MACE-MPA-0 (machine-learned potential) run on Heusler Co2MnSi (Fm-3m, cubic) finished: enthalpy of formation = -0.45 eV/atom; vs experiment: formation enthalpy -169.6 kJ/mol, or -0.4394 eV/atom (powder, 298 K, high-temperature direct synthesis calorimetry)